WMo3Se5Te3 (space group P3m1) by r2SCAN meta-GGA (remark: doubtful: it includes the strain energy of another functional's geometry) -> formation energy -0.49 eV atom⁻¹
beta-Si3N4, +3.6% uniaxial deformation along [11-20] by DFT (PBEsol) -> atomic volume 10.6 Å^3/atom; vs measured: unstrained Si3N4 (P63/m): volume = 10.39 Å³/atom (150 K, diffraction)
MgMn2Se4 (space group Fd-3m) by SevenNet-0 (machine-learned potential) -> atomic volume 23.1 Å^3/atom
CoAgSn8 (space group C222) by DFT (PBEsol) -> formation energy -0.08 eV atom⁻¹
PdPtGeSi (space group Pm), +1% biaxial strain in the (001) plane by DFT (PBEsol) -> D(E) averaged from about 0.2 eV below to about 0.2 eV above EF 0.246 states/eV per atom, strain energy 1.886 meV per atom, average in-plane stress (tensile positive) 2.158 GPa
MnCo2 (space group P-3m1) by DFT (PBEsol) -> D(E) averaged from about 0.4 eV below to about 0.4 eV above EF 1.610 states/eV per atom
MgZn3O4 (space group P3m1) by PBEsol+D3 -> atomic volume 11.7 Å^3/atom
InGaN2 (space group P-4m2) by r²SCAN+D4 (remark: without LO-TO splitting) -> ω_max(Γ) 637 cm-1